Computed values

AgTaS3 (space group R3c, #161) | PBEsol | elastic constant C13: 65.27 GPa | elastic constant C33: 107.5 GPa | elastic constant C44: 13.27 GPa | Poisson's ratio (Hill average): 0.409 | longitudinal speed of sound in a polycrystal: 4.099 km/s | transverse speed of sound in a polycrystal: 1.612 km/s
Li2NiH4 (space group I4/mmm, #139) | PBEsol | elastic constant C13: 7.46 GPa | elastic constant C33: 76.96 GPa | elastic constant C44: 6.91 GPa | Poisson's ratio (Hill average): 0.296 | longitudinal speed of sound in a polycrystal: 5.013 km/s | transverse speed of sound in a polycrystal: 2.698 km/s
W3MoSe8 (space group P-6m2), on the lattice of W3MoS8 | r²SCAN+rVV10 | elastic constant C13: 46.18 GPa | elastic constant C33: 152.1 GPa | elastic constant C44: 43.71 GPa | Poisson's ratio (Hill average): 0.236
CaMg2Sb2 (space group P-3m1, #164), using the CaMg2Bi2 cell parameters | PBE | elastic constant C13: 13.72 GPa | elastic constant C33: 55.62 GPa | elastic constant C44: 21.39 GPa | Poisson's ratio (Hill average): 0.207 | longitudinal speed of sound in a polycrystal: 4.104 km/s | transverse speed of sound in a polycrystal: 2.494 km/s [lab value: unstrained CaMg2Sb2 (P-3m1): longitudinal speed of sound = 4.33 km/s (polycrystal), transverse speed of sound = 2.716 km/s (polycrystal)]
MgZnSe2 (space group P3m1, #156) | LDA | elastic constant C13: 37.83 GPa | elastic constant C33: 104.7 GPa | elastic constant C44: 15.89 GPa
In4V2O7 (space group P-3m1) | PBE | elastic constant C13: 14.75 GPa | elastic constant C33: 51.38 GPa | elastic constant C44: 6.72 GPa | Poisson's ratio (Hill average): 0.370 | longitudinal speed of sound in a polycrystal: 3.051 km/s | transverse speed of sound in a polycrystal: 1.387 km/s
Al2AsP (space group R3m, #160) | PBE+D3 | elastic constant C13: 38.26 GPa | elastic constant C33: 151.9 GPa | elastic constant C44: 38.17 GPa
SnAl2HfO6 (space group P4/mmm) | PBE | elastic constant C13: 116.5 GPa | elastic constant C33: 316.6 GPa | elastic constant C44: 127.2 GPa | Poisson's ratio (Hill average): 0.248 | longitudinal speed of sound in a polycrystal: 6.977 km/s | transverse speed of sound in a polycrystal: 4.039 km/s
RbLiH2 (space group P4/mmm, #123) | PBE | elastic constant C13: 8.52 GPa | elastic constant C33: 34.23 GPa | elastic constant C44: 12.09 GPa | Poisson's ratio (Hill average): 0.208 | longitudinal speed of sound in a polycrystal: 4.051 km/s | transverse speed of sound in a polycrystal: 2.461 km/s
VZn2Al (space group P4/mmm, #123) | LDA | elastic constant C13: 94.90 GPa | elastic constant C33: 247.6 GPa | elastic constant C44: 108.5 GPa | Poisson's ratio (Hill average): 0.235 | longitudinal speed of sound in a polycrystal: 6.398 km/s | transverse speed of sound in a polycrystal: 3.765 km/s
MgZnGe2O6 (space group R3), on the lattice of MgZnSn2O6 | r2SCAN | elastic constant C13: -28.44 GPa | elastic constant C33: 16.07 GPa | elastic constant C44: 28.65 GPa | Poisson's ratio (Hill average): 0.041 | longitudinal speed of sound in a polycrystal: 3.993 km/s | transverse speed of sound in a polycrystal: 2.763 km/s
BiIn3O6 (space group R3, #146) | PBEsol | elastic constant C13: 101.7 GPa | elastic constant C33: 168.7 GPa | elastic constant C44: 52.85 GPa | Poisson's ratio (Hill average): 0.339 | longitudinal speed of sound in a polycrystal: 5.214 km/s | transverse speed of sound in a polycrystal: 2.573 km/s